Computed values

HSE predicts that tetragonal Sr$_2$Ca$_2$P$_2$O (space group I4/mmm, no. 139) has a calculated lowest direct bandgap of 1.86 eV and a calculated band gap with SOC of 1.83 eV.

HSE predicts that triclinic Gd$_2$B$_4$O$_9$ (space group P-1, no. 2) has a calculated lowest direct bandgap of 7.27 eV and a calculated band gap with SOC of 7.03 eV.

HSE gives rhombohedral CuIn$_7$Nb$_8$F$_{48}$ (space group R-3, no. 148) a calculated lowest direct bandgap of 2.19 eV.

HSE gives cubic NaCl (space group F-43m, no. 216) a calculated lowest direct bandgap of 6.25 eV. Measurements on NaCl (Fm-3m) find a band gap of 9.0 eV.